First-principles data

Compound  Space group  Case  Method  Remark  Result  experiment
TaWS2Se2  P3m1  -  TASK  -  electronic density of states near the Fermi level (within about 0.2 eV) 0.391 states/eV per atom  -
Hf2VMo2  R-3m  [11-20] axis strained uniaxially by +3.6%  hybrid DFT (HSE06)  -  electronic density of states near the Fermi level (within about 0.2 eV) 0.723 states/eV per atom; strain energy per atom 6.331 meV/atom; axial stress under uniaxial loading (tensile positive) 3.027 GPa  -
Y4O  Pm-3m  at the lattice parameters of La4O  DFT (PBEsol)  doubtful  electronic density of states near the Fermi level (within about 0.2 eV) 1.403 states/eV per atom  -
Ca4AgZn  P4/mmm  -  optB88-vdW  -  electronic density of states near the Fermi level (within about 0.2 eV) 0.932 states/eV per atom  -
Pd7Te  Fm-3m  -  DFT (r2SCAN)  -  electronic density of states near the Fermi level (within about 0.2 eV) 1.334 states/eV per atom  -
Co3Ag2Cu3  P3m1  -  DFT (r2SCAN)  -  electronic density of states near the Fermi level (within about 0.2 eV) 0.485 states/eV per atom; degree of spin polarisation around EF -42.17 %; max. atomic spin moment ms 2.009 μ_B  -
ordered Si2.5Ge1.5C  R3m  under 8 GPa  hybrid DFT (HSE06)  -  electronic density of states near the Fermi level (within about 0.2 eV) 0.107 states/eV per atom  -
MnIrCoGe  F-43m  -  SCAN  -  electronic density of states near the Fermi level (within about 0.2 eV) 0.255 states/eV per atom; mean Fermi velocity ⟨vF⟩ 5.846 10⁵ m/s; degree of spin polarisation around EF 87.87 %; max. atomic spin moment ms 3.482 μ_B  -
Hf5Al  Cmmm  -  DFT (r2SCAN)  -  electronic density of states near the Fermi level (within about 0.2 eV) 0.957 states/eV per atom  -
L12 MnNi3  Pm-3m  [001] axis strained uniaxially by +1%  HISS  doubtful: the run may have ended in a false, metastable or unconverged electronic or spin state  electronic density of states near the Fermi level (within about 0.2 eV) 0.305 states/eV per atom; degree of spin polarisation around EF -28.36 %; strain energy per atom -0.139 meV/atom; axial stress under uniaxial loading (tensile positive) -0.060 GPa  -
La2ZrScGe2  Immm  under 2 GPa  hybrid DFT (HSE06)  -  electronic density of states near the Fermi level (within about 0.2 eV) 0.945 states/eV per atom  -
D019 Fe3Sn  -  -  r²SCAN+rVV10  -  electronic density of states near the Fermi level (within about 0.2 eV) 0.538 states/eV per atom; degree of spin polarisation around EF -31.43 %; max. atomic spin moment ms 2.775 μ_B  ordered moment = 2.2 μB (for Fe, saturation magnetisation)
TiMo7  Cmmm  -  hybrid DFT (HSE06)  -  electronic density of states near the Fermi level (within about 0.2 eV) 0.363 states/eV per atom  -
rock-salt titanium nitride  Fm-3m  ε_biax = +2.4% in the (111) plane  HISS  -  electronic density of states near the Fermi level (within about 0.2 eV) 0.319 states/eV per atom; mean Fermi velocity ⟨vF⟩ 9.252 10⁵ m/s; strain energy per atom 21.69 meV/atom; direction-averaged in-plane stress σip (positive for tension) 15.04 GPa  -
L12 CoPd3  -  -  hybrid DFT (HSE06)  -  electronic density of states near the Fermi level (within about 0.2 eV) 0.526 states/eV per atom; degree of spin polarisation around EF -63.39 %; max. atomic spin moment ms 2.625 μ_B  CoPd3 (alloy, Fm-3m): ordered moment = 2 μB (for Co, neutron diffuse scattering)
Ta4CoSi  I422  -  DFT (r2SCAN)  -  electronic density of states near the Fermi level (within about 0.2 eV) 0.847 states/eV per atom; free-carrier plasma energy averaged over all directions 3.122 eV; Drude plasma frequency for light polarized in the basal plane 3.078 eV; unscreened plasma frequency along c 3.209 eV; ⟨ρλ⟩ (orientational average) 12.92 10⁻¹⁶ Ω m²; basal-plane resistivity scaling figure of merit (ρ0λ) 12.76 10⁻¹⁶ Ω m²  -
Ca4SbAs  P4/mmm  -  DFT (PBEsol)  -  electronic density of states near the Fermi level (within about 0.2 eV) 0.483 states/eV per atom; shear modulus (VRH average) 22.18 GPa; E_Hill 55.98 GPa; elastic stiffness c11 66.82 GPa; elastic stiffness c12 33.90 GPa; elastic stiffness c13 16.62 GPa  -
ScIrRh6  Fm-3m  -  WC  -  electronic density of states near the Fermi level (within about 0.2 eV) 0.912 states/eV per atom  -
HfPdAl2  P4/mmm  -  hybrid DFT (HSE06)  -  electronic density of states near the Fermi level (within about 0.2 eV) 0.328 states/eV per atom; mean Fermi velocity ⟨vF⟩ 7.595 10⁵ m/s; shear modulus (VRH average) 70.13 GPa; E_Hill 179.1 GPa; elastic stiffness c11 212.2 GPa; elastic stiffness c12 105.4 GPa  -
Cu3AlS4  I-42m  [001] axis strained uniaxially by +2.25%  hybrid DFT (HSE06)  -  electronic density of states near the Fermi level (within about 0.2 eV) 0.559 states/eV per atom; strain energy per atom 0.866 meV/atom; axial stress under uniaxial loading (tensile positive) 0.918 GPa  -
CrPt4  I4/m  -  MS0  not the ground state  electronic density of states near the Fermi level (within about 0.2 eV) 1.245 states/eV per atom; degree of spin polarisation around EF 20.80 %; max. atomic spin moment ms 2.843 μ_B  -
Pd3AgCu2  P-3m1  [11-20], [0001] shear strain component = +3.6%  r²SCAN+SOC  -  electronic density of states near the Fermi level (within about 0.2 eV) 0.449 states/eV per atom  -
PdAu2AgIn  P3m1  -  PBEsol+SOC  -  electronic density of states near the Fermi level (within about 0.2 eV) 0.359 states/eV per atom  -
ScRuCo2C  P4/mmm  ε_biax = +2% in the (001) plane  WC  -  electronic density of states near the Fermi level (within about 0.2 eV) 0.428 states/eV per atom; degree of spin polarisation around EF -48.40 %; max. atomic spin moment ms 0.574 μ_B  -
VZn2Al  P4/mmm  at the lattice parameters of NbZn2Al  r²SCAN+SOC  -  electronic density of states near the Fermi level (within about 0.2 eV) 0.330 states/eV per atom; mean Fermi velocity ⟨vF⟩ 4.529 10⁵ m/s  -
Sc3NbO  Pm-3m  -  DFT (PBEsol)  -  electronic density of states near the Fermi level (within about 0.2 eV) 1.165 states/eV per atom; shear modulus (VRH average) 56.78 GPa; E_Hill 145.9 GPa; elastic stiffness c11 168.5 GPa; elastic stiffness c12 85.01 GPa; elastic stiffness c44 69.78 GPa  -
fluorite-type PtGa2  -  [001] axis strained uniaxially by +2%  DFT (PBEsol)  -  electronic density of states near the Fermi level (within about 0.2 eV) 0.380 states/eV per atom; mean Fermi velocity ⟨vF⟩ 10.49 10⁵ m/s; free-carrier plasma energy averaged over all directions 8.293 eV; Drude plasma frequency for light polarized in the basal plane 8.144 eV; unscreened plasma frequency along c 8.583 eV; ⟨ρλ⟩ (orientational average) 8.045 10⁻¹⁶ Ω m²  -
RuPd3  Pm-3m  -  DFT (r2SCAN)  -  electronic density of states near the Fermi level (within about 0.2 eV) 1.454 states/eV per atom; mean Fermi velocity ⟨vF⟩ 3.483 10⁵ m/s; free-carrier plasma energy averaged over all directions 7.490 eV; ⟨ρλ⟩ (orientational average) 4.557 10⁻¹⁶ Ω m²  -
Nb3Rh  Pm-3n  +2% biaxial strain in the (111) plane  WC  -  electronic density of states near the Fermi level (within about 0.2 eV) 0.814 states/eV per atom; strain energy per atom 11.14 meV/atom; direction-averaged in-plane stress σip (positive for tension) 5.239 GPa  -
AgZr3  I4/mmm  at the lattice parameters of MgZr3  DFT (r2SCAN)  -  electronic density of states near the Fermi level (within about 0.2 eV) 1.238 states/eV per atom; mean Fermi velocity ⟨vF⟩ 2.544 10⁵ m/s; free-carrier plasma energy averaged over all directions 3.445 eV; Drude plasma frequency for light polarized in the basal plane 3.522 eV; unscreened plasma frequency along c 3.286 eV; ⟨ρλ⟩ (orientational average) 12.97 10⁻¹⁶ Ω m²  -
BaAu2Ga2  I4/mmm  -  vdW-DF-C09  -  electronic density of states near the Fermi level (within about 0.2 eV) 0.572 states/eV per atom  -
LaIr2Al2  I4/mmm  -  vdW-DF  -  electronic density of states near the Fermi level (within about 0.2 eV) 0.520 states/eV per atom  -